When TiBa$_{2}$O$_{4}$ (space group P2$_{1}$/c, No. 14) is calculated with r²SCAN (remark: without LO-TO splitting), the highest-frequency Γ mode without LO–TO splitting is 774 cm⁻¹.
We ran r2SCANh on LiLa3Ti2O9 (space group P21/c) (remark: without LO-TO splitting) and found that its highest-frequency Γ mode without LO–TO splitting is 747 cm⁻¹.
When Mn$_{5}$Sr$_{5}$O$_{13}$ (space group P4/m, No. 83) is calculated with r2SCAN+U (remark: without LO-TO splitting), the highest-frequency Γ mode without LO–TO splitting is 682 cm⁻¹.
When W$_{5}$Li$_{7}$O$_{16}$ (space group P1, No. 1) is calculated with r2SCAN+U+rVV10 (remark: without LO-TO splitting), the highest-frequency Γ mode without LO–TO splitting is 902 cm⁻¹.
We ran r2SCANh on Ca3CdO4 (space group Cmmm) (remark: without LO-TO splitting) and found that its highest-frequency Γ mode without LO–TO splitting is 490 cm⁻¹.
When orthorhombic InLiSe$_{2}$ is calculated with r2SCANh (remark: without LO-TO splitting), the highest-frequency Γ mode without LO–TO splitting is 346 cm⁻¹.
When V$_{3}$CaO$_{8}$ (space group P2$_{1}$/m, No. 11) is calculated with PBEsol+U (remark: without LO-TO splitting), the highest-frequency Γ mode without LO–TO splitting is 962 cm⁻¹.
When Sr2Ta2O7 (space group Cmcm) is calculated with r²SCAN (remark: without LO-TO splitting), the highest-frequency Γ mode without LO–TO splitting is 877 cm⁻¹.
When Y3MnO7 (space group C2221) is calculated with r²SCAN (remark: without LO-TO splitting), the highest-frequency Γ mode without LO–TO splitting is 685 cm⁻¹.
We ran r2SCAN+U on TiCaF$_{5}$ (space group C2/c, No. 15) (remark: without LO-TO splitting) and found that its highest-frequency Γ mode without LO–TO splitting is 597 cm⁻¹.
We ran HSEsol on chalcopyrite AlAgSe$_{2}$ (remark: without LO-TO splitting) and found that its highest-frequency Γ mode without LO–TO splitting is 369 cm⁻¹.
When WBi$_{2}$O$_{6}$ (space group Pca2$_{1}$, No. 29) is calculated with r²SCAN (remark: without LO-TO splitting), the highest-frequency Γ mode without LO–TO splitting is 985 cm⁻¹. Experiment gives it a highest zone-centre phonon of 816 cm⁻¹ (orthorhombic Aurivillius, powder, 300 K, Raman).
When mullite-type Ga$_{4}$Bi$_{2}$O$_{9}$ is calculated with HSE (remark: without LO-TO splitting), the highest-frequency Γ mode without LO–TO splitting is 877 cm⁻¹. Measurements on Ga4Bi2O9 (Pbam) find a highest zone-centre phonon of 851 cm⁻¹ (powder, FTIR absorption peak).
When γ-FeLiO$_{2}$ is calculated with r2SCAN+U (remark: without LO-TO splitting), the highest-frequency Γ mode without LO–TO splitting is 534 cm⁻¹.
When In$_{2}$SiO$_{5}$ (space group Pnnm, No. 58) is calculated with HSE (remark: without LO-TO splitting), the highest-frequency Γ mode without LO–TO splitting is 1003 cm⁻¹.
When Ga$_{6}$Ca$_{2}$O$_{11}$ (space group Pnnm, No. 58) is calculated with PBE0 (remark: without LO-TO splitting), the highest-frequency Γ mode without LO–TO splitting is 835 cm⁻¹.
When Sr2BeSi2O7 (space group P-421m) is calculated with r²SCAN (remark: without LO-TO splitting), the highest-frequency Γ mode without LO–TO splitting is 994 cm⁻¹.
We ran HSE on Ca2WO5 (space group P21/c) (remark: without LO-TO splitting) and found that its highest-frequency Γ mode without LO–TO splitting is 892 cm⁻¹.
When MgBe2N2 (space group P-3m1) is calculated with r2SCANh (remark: without LO-TO splitting), the highest-frequency Γ mode without LO–TO splitting is 822 cm⁻¹.
When Bi17W3O34 (space group P1) is calculated with r2SCAN+U (remark: without LO-TO splitting), the highest-frequency Γ mode without LO–TO splitting is 881 cm⁻¹.
When NaRbO (space group P4/nmm, No. 129) is calculated with r²SCAN (remark: without LO-TO splitting), the highest-frequency Γ mode without LO–TO splitting is 303 cm⁻¹.
When Ta$_{2}$Zn$_{3}$O$_{8}$ (space group C2/c, No. 15) is calculated with r2SCAN0 (remark: without LO-TO splitting), the highest-frequency Γ mode without LO–TO splitting is 858 cm⁻¹.
We ran r2SCAN+U on Mg4VO5 (space group C2/m) (remark: without LO-TO splitting) and found that its highest-frequency Γ mode without LO–TO splitting is 610 cm⁻¹.
We ran r²SCAN on Zn$_{2}$SiO$_{4}$-IV (remark: without LO-TO splitting) and found that its highest-frequency Γ mode without LO–TO splitting is 980 cm⁻¹.
When MgAl2SiN4 (space group I-42m) is calculated with r²SCAN (remark: without LO-TO splitting), the highest-frequency Γ mode without LO–TO splitting is 815 cm⁻¹.
When Sr4Hf3TiO12 (space group P-1) is calculated with PBE0 (remark: without LO-TO splitting), the highest-frequency Γ mode without LO–TO splitting is 840 cm⁻¹.
When FeB$_{2}$ (space group Pnma, No. 62) is calculated with r²SCAN (remark: without LO-TO splitting), the highest-frequency Γ mode without LO–TO splitting is 947 cm⁻¹.
When Y2TiO5 (space group Pnma) is calculated with r²SCAN (remark: without LO-TO splitting), the highest-frequency Γ mode without LO–TO splitting is 681 cm⁻¹.
When fergusonite NbLaO$_{4}$ (space group C2/c, No. 15) is calculated with r2SCANh (remark: without LO-TO splitting), the highest-frequency Γ mode without LO–TO splitting is 817 cm⁻¹. Measurements on NbLaO4 (C2/c) find a highest zone-centre phonon of 803.4 cm⁻¹ (monoclinic fergusonite, powder, 300 K, Raman spectroscopy).
When pseudobrookite TiFe$_{2}$O$_{5}$ is calculated with r2SCAN+U (remark: without LO-TO splitting), the highest-frequency Γ mode without LO–TO splitting is 784 cm⁻¹.
We ran r²SCAN on low-pressure Mg$_{3}$BN$_{3}$ (remark: without LO-TO splitting) and found that its highest-frequency Γ mode without LO–TO splitting is 1848 cm⁻¹.
When ordered Ba$_{0.5}$Sr$_{0.5}$Hf$_{0.5}$Zr$_{0.5}$O$_{3}$ (space group F-43m, No. 216) is calculated with PBE0 (remark: without LO-TO splitting), the highest-frequency Γ mode without LO–TO splitting is 845 cm⁻¹.